Experiment gives NaNO2 (Imm2) an optical gap of 3.14 eV (single crystal, 298 K, approximate, optical absorption edge). When NaNO2 (sodium nitrite) in Imm2 is calculated with DFT-HSE06, the theoretical energy band gap is 4.4 eV.
We ran DFT (LDA) on GeSc2SeTe3 in Imm2 (remark: doubtful: the gap is so narrow that the bands may be crossed or inverted) and found that its theoretical energy band gap is 0.1 eV.
We ran GLLB-SC on ordered SnGe0.5Si1.5N4 in Pm and found that its theoretical energy band gap is 3.6 eV.
Experiment gives ZnTe (P63mc) an optical gap of 3.13 eV (nanostructure, 1.5 nm, (11-20) face, UV-Vis absorption). When the (11-20) face of hexagonal zinc telluride in P63mc (film thickness 12.8 Å) is calculated with HSE06@PBE, the theoretical energy band gap is 2.7 eV.